Calculated properties

formula & symmetry & case & functional & volume [Å³ per atom] & lab value \\
\hline
Ag3AuSe2 & R-3m & - & LAK & 30.9 & Ag3AuSe2 (I4132): volume 20.62 Å³/atom (diffraction) \\
BaAg2TiF8 & P2/m & under biaxial strain of -1.5% in the (100) plane & PET-MAD-S 1.6 (machine-learned potential) & 15.5 & - \\
ε-Ti2N & P42/mnm & -1% biaxial strain in the (110) plane & HSE06 & 11.9 & unstrained Ti2N (P42/mnm): volume 12.37 Å³/atom (diffraction) \\
Ag2In & Fd-3m & - & r²SCAN & 20.1 & - \\
Ti6CN5 & P-31m & - & PBEsol & 9.4 & - \\
SrAg2Se2 & I4/mmm & - & SevenNet-0 (machine-learned potential) & 23.9 & - \\
SrS & P63/mmc & - & r²SCAN & 27.9 & SrS (Fm-3m): volume 27.27 Å³/atom (diffraction) \\
LiSO3F & C2/m & -0.75% biaxial strain in the (001) plane & HSE06+D3(BJ) & 12.5 & unstrained LiSO3F (C2/m): volume 13.50 Å³/atom (diffraction) \\
Ca6SnO8 & Fm-3m & under 3 GPa pressure & r2SCAN+D3(BJ) & 13.9 & - \\
SiP & R3m & under 2 GPa pressure & vdW-DF3-opt2 & 19.3 & SiP (Cmc21) at ambient pressure: volume 20.64 Å³/atom (293 K, diffraction) \\
In5Ga2P5As2 & R3m & - & r²SCAN & 24.9 & - \\
TiV2Au & F-43m & - & vdW-DF-C09 & 14.6 & - \\